First-principles data

compound  symmetry  system  method  result  experimental value
CGeTi2 MAX phase  -  ε_biax = +2% in the (0001) plane  r2SCAN  density of states within about 0.2 eV of the Fermi level 0.408 states/eV per atom; energy relative to the unstrained cell 10.82 meV/atom; mean in-plane stress, positive in tension 6.326 GPa  -
Au3CsTe2  P-3m1  -  PBE0  calculated band gap 3.2 eV  -
alpha-NiS  P63/mmc  -  LDA  volume 12 Å³ per atom  volume 13.60 Å³/atom (diffraction)
antifluorite Li2Se  Fm-3m  ε_biax = +2% in the (111) plane, all other strains zero  PBEsol  energy relative to the unstrained cell 3.292 meV/atom; mean in-plane stress, positive in tension 1.626 GPa  -